Benchmark for KLiP2O6 (P21/c)

Volume. Experiment gives 13.83 Å³/atom (diffraction). Calculations give 13.86 Å³/atom with r²SCAN and 13.47 Å³/atom with r²SCAN+rVV10.